Calculated properties

Within PET-OMat-S (machine-learned potential), YCs2AsSe (space group P-6m2) (+1.6% uniaxial strain parallel to [11-20]) (remark: doubtful: it relaxed to a cell whose proportions differ from the given one's by over 8%) is found to have a lowest optical phonon at the zone centre (negative if imaginary) of 19.60 cm⁻¹.

Within PBE, a 2D slab of NbSe2 (in-plane strain: -1.5%, biaxial) (remark: without LO-TO splitting) is found to have a highest zone-center phonon frequency of 295 cm-1.

LiAuSn2 (space group P-3m1) (-1.5% uniaxial strain along [0001]) was studied in LDA, where its density of states within about 0.2 eV of the Fermi level equals 0.347 states/eV per atom and its mean Fermi velocity equals 9.713 10⁵ m/s.

Within PBE, Ge2SeCTe5 (space group P3m1) (remark: doubtful) is found to have a density of states within about 0.2 eV of the Fermi level of 0.238 states/eV per atom.

Within PBE+D3(BJ), W3MoS8 (space group P-6m2) (+4.5% biaxial strain in the (0001) plane, other dimensions held) is found to have a calculated smallest direct gap of 1.066 eV. Experiment gives Mo0.25W0.75S2 (alloy, P63/mmc) an optical gap of 1.9 eV (1 layer, reflectance contrast at room temperature).

Within PBE+D3(BJ), Al4Te2SeS (space group P3m1) is found to have a bulk modulus of 29 GPa.

A 2D slab of TiZrSe2Te2 was studied in WC (remark: doubtful), where its work function equals 4.92 eV.

Within MACE-MPA-0 (machine-learned potential), TaGaO4 (space group C2) is found to have a shear modulus (Hill average) of 23.80 GPa, a Young's modulus (Hill average) of 59.97 GPa, an energy relative to the P3121 order of 11.00 meV/atom, a Poisson's ratio (Hill average) of 0.260, a longitudinal speed of sound in a polycrystal of 3.749 km/s and a transverse speed of sound in a polycrystal of 2.135 km/s.

Cs2AuInBr6 (space group Fm-3m) was studied in PBE, where its volume equals 35.0 Å³/atom.

Within PBEsol, 4H-SiC (P63mc symmetry prior to optimization) is found to have a formation energy of -0.27 eV/atom. Experimentally, it has a formation enthalpy of -66.6 kJ/mol (4H).

SrF2 (space group Pmc21) was studied in PBE, where its energy relative to the fluorite structure equals 199.1 meV/atom.

Within PBE, PtNiSi2 (space group Pmc21) (-4.5% uniaxial strain along [001]) is found to have a volume of 13.6 Å³/atom.

Zr2SrBaO6 (space group Fm-3m) was studied in PBEsol, where its volume equals 14.4 Å³/atom.

Within PET-OMAD-S (machine-learned potential), Al3YO6 (space group R3) (+0.8% uniaxial strain parallel to [0001]) is found to have an energy relative to the unstrained cell of 0.569 meV/atom and a uniaxial stress, positive in tension of 2.108 GPa.

VTaLi2O6 (space group R3) was studied in PBE, where its volume equals 10.3 Å³/atom.

Within PBEsol, Hf2GeSiO8 (space group I-4) (-0.8% equibiaxial strain in (001)) is found to have a lattice constant a of 4.741 Å, a lattice constant c of 10.48 Å, a density of 8.260 g/cm³, a mean distance to the nearest neighbour of 1.779 Å, a shortest distance from Ge to its first shell of neighbours of 1.765 Å and a longest distance from Ge to its first shell of neighbours of 1.765 Å.